First-principles data

At the DFT (PBE) level, the (11-20) surface of wurtzite GaAs (P63mc) (6.1 Å film) shows a computed direct band gap of 1.365 eV. Experimentally, bulk GaAs (F-43m) has a band gap of 1.43 eV (bulk).
At the PBE0@PBE level, a (100) slab of MgZnF$_4$ (Cmmm) (16.8 Å thick) shows a computed direct band gap of 7.489 eV.
At the DFT (r2SCAN) level, rock-salt aluminum nitride shows a computed direct band gap of 6.464 eV. As measured, AlN (F-43m) has a smallest direct gap of 5.93 eV (film, spectroscopic ellipsometry).
At the DFT-LDA level, WMoS$_2$Se$_2$ (Cm) shows a computed direct band gap of 1.421 eV. When WMoS2Se2 (alloy, P63/mmc) is measured, the optical gap is 1.74 eV (nanostructure, UV-Vis absorbance).
According to r2SCAN+D3(BJ), the (11-20) surface of NaSnN (P63mc) (8.3 Å film) has a computed direct band gap of 0.742 eV.
According to vdW-DF, a (110) slab of quicklime (13.3 Å thick) has a computed direct band gap of 2.475 eV. In experiments on bulk CaO (NaCl structure, Fm-3m), the smallest direct gap is 6.88 eV (2 K, at X).
According to hybrid DFT (HSE06), a (0001) slab of β-silicon nitride (5.9 Å thick) has a computed direct band gap of 3.571 eV. Measurements on bulk Si3N4 (Fd-3m) find a band gap of 5.05 eV.
According to DFT-LDA, a (11$\bar{2}$0) slab of indium(III) fluoride (R$\bar{3}$c) (5.4 Å thick) has a computed direct band gap of 3.234 eV. Experimentally, bulk InF3 (R-3c) has a band gap of 8.2 eV.
At the hybrid DFT (HSE06) level, a (110) slab of zinc-blende cuprous chloride (5.6 Å thick) shows a computed direct band gap of 3.197 eV. In experiments on bulk CuCl (γ, F-43m), the band gap is 3.39 eV.
At the DFT (PBEsol) level, a (11$\bar{2}$0) slab of Al$_2$CS (R3m) (6.9 Å thick) shows a computed direct band gap of 1.115 eV.
At the r2SCAN+D3(BJ) level, a (10$\bar{1}$0) slab of caesium calcium bromide (P6$_3$/mmc) (20.0 Å thick) shows a computed direct band gap of 4.892 eV.
At the DFT (PBEsol) level, a (010) slab of Bi$_4$PO$_4$Cl (C2/m) (7.7 Å thick) shows a computed direct band gap of 1.006 eV.
According to HSE06@PBE, CdZnSe$_2$ (P3m1) has a computed direct band gap of 1.559 eV. In the lab, CdZnSe2 (alloy, F-43m) shows a band gap of 2.1 eV (experimental value quoted from Adachi's 2009 compilation).
At the hybrid DFT (HSE06) level, Mg$_2$SnSiN$_4$ (I$\bar{4}$) shows a computed direct band gap of 3.736 eV.
According to PBE0@PBE, 2H-molybdenum ditelluride (P6$_3$/mmc) has a computed direct band gap of 2.183 eV. When it is measured, the smallest direct gap is 1.03 eV (room-temperature photoluminescence).
At the HSE06@PBE level, InSbSTe$_2$ (R3m) shows a computed direct band gap of 1.318 eV.